At the r2SCAN+D3(BJ) level, C6H18N8O6Te2 (P-1) shows a volumetric mass density of 2.384 g cm⁻³, a mean distance to the closest neighbouring atom of 1.131 Å, a unit-cell parameter c of 8.196 Å and an average distance from the Te site to its first coordination shell of 2.059 Å.
At the MACE-MPA-0 (machine-learned potential) level, Ca2PbBiO6 (R3) shows a minimum optical phonon frequency ω_min at the Γ point (imaginary modes negative) of 120.4 cm^-1.
At the DFT-PBEsol level, NaMoTl2F6 (Fm-3m) shows a theoretical band gap of 0.72 eV.
At the LAK level, MoRuCo (Amm2) shows a theoretical band gap of 0.00 eV.
At the PET-OMAD-S (machine-learned potential) level, ordered HgS0.6Se0.4 (Cm) shows a ΔEf of -0.19 eV atom⁻¹.
According to DFT-r2SCAN, VRhCoIr (Pmmm) ((001)-plane biaxial strain: +0.8%) has a volume per atom of 12.8 Å3/atom.
According to PET-OMAD-S (machine-learned potential), Rb3KCu2Sb2 (Pm) has a volume per atom of 33.9 Å3/atom.
According to PET-OMat-S (machine-learned potential), Fe14CoCd (Cmmm) has a polycrystalline shear modulus in the Voigt-Reuss-Hill approximation of 68.88 GPa, a Young's modulus (Voigt–Reuss–Hill average) of 177.0 GPa, a νH of 0.285, a longitudinal sound speed in the polycrystalline material of 5.290 km/s, an isotropic aggregate VS of 2.901 km/s and a Debye temperature derived from elastic moduli of 419.6 K.
According to rMS-RPBEl, La2FeO4 (I4/mmm) has a ΔEf of -2.55 eV atom⁻¹.
At the DFT-HSE06 level, Gd3SbO3 (C2/m) (at 10 GPa) (remark: not the ground state) shows a largest atomic spin magnetic moment of 6.918 μ_B.
In the lab, Mn2O3 (Pbca) shows an ordered moment of 3.1 μB (for Mn, 2 K, neutron powder diffraction). According to DFT-HSE06, Mn2O3 (dimanganese trioxide) (Ia-3) has a largest atomic spin magnetic moment of 3.892 μ_B.
According to DFT-HSE06, InB4N5 (Imm2) has a theoretical band gap of 3.12 eV.
At the DFT-PBEsol level, Cs2PdO2 (Immm) (remark: doubtful) shows a static dielectric constant of 12.8.
According to MACE-MPA-0 (machine-learned potential), IrCoPbO6 (P-31c) has a polycrystalline shear modulus in the Voigt-Reuss-Hill approximation of 37.74 GPa, a Young's modulus (Voigt–Reuss–Hill average) of 97.44 GPa, an ω_max(Γ) of the simulation cell of 568.1 cm^-1, an energy relative to the P312 ordering of -2.209 meV per atom, a νH of 0.291 and a longitudinal sound speed in the polycrystalline material of 4.004 km/s.
According to DFT-r2SCAN, La4Ni6Rh2SiGe7 (I-42m) has a ΔEf of -0.77 eV atom⁻¹.
According to rev-vdW-DF2, ordered Zr0.75Hf0.25O2 (Pmm2) (+1.5% shear, axes [100] and [010]) (remark: doubtful) has a direction-averaged hole mass mh (harmonic mean) of 1.194 m0.